{"formula": "ordered Al₀.₅Ga₀.₅B₂", "sg": "C2/m, no. 12", "xc": "GGA-PBEsol", "density of electronic states g(E) within roughly 0.4 eV on either side of the Fermi level [states/eV per atom]": 0.138, "total energy with respect to the Immm-ordered phase [meV atom⁻¹]": 2.892}
{"formula": "Cr3PtAu4", "sg": "P2/m", "case": "+1.2% uniaxial strain along [100]", "xc": "HSE06", "density of electronic states g(E) within roughly 0.4 eV on either side of the Fermi level [states/eV per atom]": 0.315, "highest spin moment of any atom [μ_B]": 3.942}
{"formula": "Cd₂Pb₆TeSSe₆", "sg": "I4mm, no. 107", "xc": "MS-B86bl", "density of electronic states g(E) within roughly 0.4 eV on either side of the Fermi level [states/eV per atom]": 0.054}
{"formula": "Pd₉CoHf₂", "sg": "P4/mmm, no. 123", "xc": "BEEF-vdW", "density of electronic states g(E) within roughly 0.4 eV on either side of the Fermi level [states/eV per atom]": 0.621, "spin polarization near the Fermi level [%]": -36.42, "highest spin moment of any atom [μ_B]": 2.199}
{"formula": "Co₆Mo₇", "sg": "R-3m, no. 166", "xc": "r²SCAN", "density of electronic states g(E) within roughly 0.4 eV on either side of the Fermi level [states/eV per atom]": 0.971}
{"formula": "ZrHf₅Sc₂N₈", "sg": "I4/mmm, no. 139", "case": "under 2 GPa", "xc": "vdW-DF3-opt2", "density of electronic states g(E) within roughly 0.4 eV on either side of the Fermi level [states/eV per atom]": 0.286}
{"formula": "AgNiCoSb₄", "sg": "C2/m, no. 12", "case": "biaxial ε∥ = +0.5%, (010) plane", "xc": "r²SCAN", "density of electronic states g(E) within roughly 0.4 eV on either side of the Fermi level [states/eV per atom]": 0.515}
{"formula": "TiZr₂HfTe₈", "sg": "P2/m, no. 10", "case": "under 8 GPa", "xc": "HSE06+D3(BJ)", "density of electronic states g(E) within roughly 0.4 eV on either side of the Fermi level [states/eV per atom]": 0.258}
{"formula": "RuCoNi2Si8", "sg": "R-3m", "case": "-1% uniaxial strain along [1-100]", "xc": "GGA-PBEsol", "density of electronic states g(E) within roughly 0.4 eV on either side of the Fermi level [states/eV per atom]": 0.270, "strain energy [meV atom⁻¹]": 0.714, "uniaxial stress (tension positive) [GPa]": -1.710}
{"formula": "ordered Ag₂In₀.₅Ga₀.₅", "sg": "Cmcm, no. 63", "xc": "LDA", "density of electronic states g(E) within roughly 0.4 eV on either side of the Fermi level [states/eV per atom]": 0.245}
{"formula": "Sn₆GePb₅", "sg": "P3m1, no. 156", "xc": "TASK", "density of electronic states g(E) within roughly 0.4 eV on either side of the Fermi level [states/eV per atom]": 0.161}
{"formula": "WNbS₅", "sg": "P2₁/m, no. 11", "xc": "LDA", "density of electronic states g(E) within roughly 0.4 eV on either side of the Fermi level [states/eV per atom]": 0.169}
{"formula": "Zr₄Si₄Te₂SeS", "sg": "Aem2, no. 39", "xc": "r²SCAN", "density of electronic states g(E) within roughly 0.4 eV on either side of the Fermi level [states/eV per atom]": 0.170}
{"formula": "SrCaNb2O6", "sg": "Pmn21", "xc": "r²SCAN", "density of electronic states g(E) within roughly 0.4 eV on either side of the Fermi level [states/eV per atom]": 0.299}
{"formula": "TaCaO₂", "sg": "C2/m, no. 12", "case": "in the unit cell of CaVO₂", "xc": "r²SCAN", "density of electronic states g(E) within roughly 0.4 eV on either side of the Fermi level [states/eV per atom]": 0.378}
{"formula": "Ta₄Hf₃N₇", "sg": "C2/m, no. 12", "xc": "SOGGA", "density of electronic states g(E) within roughly 0.4 eV on either side of the Fermi level [states/eV per atom]": 0.298}
{"formula": "SnWBa₄O₈", "sg": "P4/mmm, no. 123", "xc": "SCAN", "density of electronic states g(E) within roughly 0.4 eV on either side of the Fermi level [states/eV per atom]": 0.210}
{"formula": "Hf3Ti2Se7Te3", "sg": "P3m1", "xc": "HSE06", "density of electronic states g(E) within roughly 0.4 eV on either side of the Fermi level [states/eV per atom]": 0.211}
{"formula": "IrMoO5", "sg": "Pmma", "xc": "GGA-PBEsol", "density of electronic states g(E) within roughly 0.4 eV on either side of the Fermi level [states/eV per atom]": 0.355}
{"formula": "ordered In₄.₅Ga₀.₅Pb", "sg": "P4/mmm, no. 123", "case": "biaxial ε∥ = +0.5%, (010) plane", "xc": "r²SCAN", "density of electronic states g(E) within roughly 0.4 eV on either side of the Fermi level [states/eV per atom]": 0.465}
{"formula": "NiSe₂", "sg": "Pbca, no. 61", "xc": "r²SCAN+rVV10", "density of electronic states g(E) within roughly 0.4 eV on either side of the Fermi level [states/eV per atom]": 0.646, "energy relative to the pyrite phase [meV atom⁻¹]": 0.960}
{"formula": "Nb2W3S2Se8", "sg": "P3m1", "xc": "HSE06", "density of electronic states g(E) within roughly 0.4 eV on either side of the Fermi level [states/eV per atom]": 0.338}
{"formula": "Co₆Ta₇ mu phase", "case": "biaxial ε∥ = -0.5%, (0001) plane", "xc": "GGA-PBEsol", "density of electronic states g(E) within roughly 0.4 eV on either side of the Fermi level [states/eV per atom]": 1.038, "strain energy [meV atom⁻¹]": 1.065, "mean in-plane stress σ∥ (positive = tensile) [GPa]": -2.309}
{"formula": "Sc6AsP4Bi", "sg": "C2/m", "case": "on the lattice of Y6AsP4Bi", "xc": "r²SCAN", "density of electronic states g(E) within roughly 0.4 eV on either side of the Fermi level [states/eV per atom]": 0.142}
{"formula": "Zn₃Cu₂MgO₆", "sg": "P31m, no. 157", "xc": "r²SCAN", "density of electronic states g(E) within roughly 0.4 eV on either side of the Fermi level [states/eV per atom]": 0.329, "spin polarization near the Fermi level [%]": -81.17, "GH [GPa]": 21.83, "E_Hill [GPa]": 62.31, "second-order elastic constant C11 [GPa]": 187.9, "second-order elastic constant C12 [GPa]": 123.7}
{"formula": "Sr2PtAuGa12", "sg": "I4/mmm", "case": "+3% biaxial strain in the (100) plane", "xc": "GGA-PBEsol", "density of electronic states g(E) within roughly 0.4 eV on either side of the Fermi level [states/eV per atom]": 0.298, "strain energy [meV atom⁻¹]": 11.62, "mean in-plane stress σ∥ (positive = tensile) [GPa]": 3.204}
{"formula": "LTO NiLa₂O₄", "xc": "SOGGA", "density of electronic states g(E) within roughly 0.4 eV on either side of the Fermi level [states/eV per atom]": 0.241, "spin polarization near the Fermi level [%]": -36.61, "highest spin moment of any atom [μ_B]": 1.022, "measured": "ordered moment 1.7 μB (for Ni, roughly, by neutron diffraction)"}
{"formula": "Ga₂AuAg₇Sb", "sg": "Cm, no. 8", "xc": "WC", "density of electronic states g(E) within roughly 0.4 eV on either side of the Fermi level [states/eV per atom]": 0.309}
{"formula": "Mg8Cu5AuGe2", "sg": "C2/m", "xc": "HSE06", "density of electronic states g(E) within roughly 0.4 eV on either side of the Fermi level [states/eV per atom]": 0.231}
{"formula": "In₈N₃As₄Bi", "sg": "P3m1, no. 156", "xc": "GGA-PBEsol", "density of electronic states g(E) within roughly 0.4 eV on either side of the Fermi level [states/eV per atom]": 0.213}
{"formula": "NbN", "sg": "Cmcm, no. 63", "case": "in the unit cell of MoN", "xc": "rSCAN", "density of electronic states g(E) within roughly 0.4 eV on either side of the Fermi level [states/eV per atom]": 0.306}
{"formula": "CoPt₇", "sg": "I4/mmm, no. 139", "xc": "GGA-PBEsol", "remark": "not the ground state", "density of electronic states g(E) within roughly 0.4 eV on either side of the Fermi level [states/eV per atom]": 1.452, "GH [GPa]": 85.91, "E_Hill [GPa]": 233.6, "highest spin moment of any atom [μ_B]": 2.079, "polycrystalline Poisson's ratio ν (Hill average)": 0.360, "vL (polycrystal) [km s⁻¹]": 4.401}